{"formula": "Be2PtS3 (beryllium platinum sulfide)", "sg": "P-4m2", "xc": "HSE", "calculated band gap [eV]": 2.0}
{"formula": "intermetallic ZrTiCo2", "sg": "Fm-3m", "xc": "r²SCAN", "calculated band gap [eV]": 0.0}
{"formula": "La2BeO4", "sg": "P21/m", "xc": "HSE", "calculated band gap [eV]": 5.6}
{"formula": "K2CmF6", "sg": "Immm", "xc": "r²SCAN", "calculated band gap [eV]": 0.6}
{"formula": "Rb2Sr2PbTe (rubidium strontium lead telluride)", "sg": "P4mm", "xc": "HSE", "calculated band gap [eV]": 0.3}
{"formula": "K2Cu3F11", "sg": "Immm", "xc": "r²SCAN", "calculated band gap [eV]": 1.0}
{"formula": "RbLi2AsS4", "sg": "I-42m", "xc": "r2SCAN+rVV10", "calculated band gap [eV]": 2.2}
{"formula": "Al2CO", "sg": "R-3m", "xc": "r²SCAN", "calculated band gap [eV]": 2.6}
{"formula": "Si3B4O12", "sg": "R3", "xc": "DD-r2SCANH", "calculated band gap [eV]": 12.4}
{"formula": "Li2AlGe (lithium aluminum germanide)", "sg": "F-43m", "xc": "r²SCAN", "calculated band gap [eV]": 0.0}
{"formula": "rhombohedral PbZrO3", "sg": "R3c", "xc": "r²SCAN", "calculated band gap [eV]": 3.5}
{"formula": "intermetallic LiRh2Zn", "sg": "Fm-3m", "xc": "r²SCAN", "calculated band gap [eV]": 0.0}
{"formula": "Zr6SnBAs", "sg": "P-6", "xc": "r²SCAN", "calculated band gap [eV]": 0.0}
{"formula": "MgH2 (magnesium hydride)", "sg": "I4_1/amd", "xc": "r²SCAN", "calculated band gap [eV]": 4.1}
{"formula": "TlIrO2", "sg": "R-3m", "xc": "HSE06+D3", "calculated band gap [eV]": 0.3}
{"formula": "Ca2CrN3 (calcium chromium nitride)", "sg": "P-1", "xc": "HSE", "calculated band gap [eV]": 2.0}
{"formula": "K2AuAlAs2", "sg": "Ibam", "xc": "HSE", "calculated band gap [eV]": 0.9}
{"formula": "CsAuO (cesium gold oxide)", "sg": "Pnma", "xc": "HSE", "calculated band gap [eV]": 2.5}
{"formula": "LuCuTe2 (lutetium copper telluride)", "sg": "P3m1", "xc": "HSE", "calculated band gap [eV]": 1.3}
{"formula": "CsLaHf2O6", "sg": "Cmmm", "xc": "HSE", "calculated band gap [eV]": 5.1}
{"formula": "BaLa2S4", "sg": "Cmcm", "xc": "HSE", "calculated band gap [eV]": 2.5}
{"formula": "CsGaSn2Te6 (cesium gallium tin telluride)", "sg": "P1", "xc": "r2SCAN+rVV10", "calculated band gap [eV]": 1.2}
{"formula": "Cu2GaAlTe4 (copper gallium aluminum telluride)", "sg": "I-4", "xc": "r²SCAN", "calculated band gap [eV]": 1.0, "experiment": "Cu2GaAlTe4 (alloy, I-42d): band gap 1.45 eV (nanostructure)"}
{"formula": "PbF2 (lead fluoride)", "sg": "P-3m1", "xc": "HSE", "calculated band gap [eV]": 5.1, "experiment": "PbF2 (cubic, Fm-3m): band gap 5.0 eV"}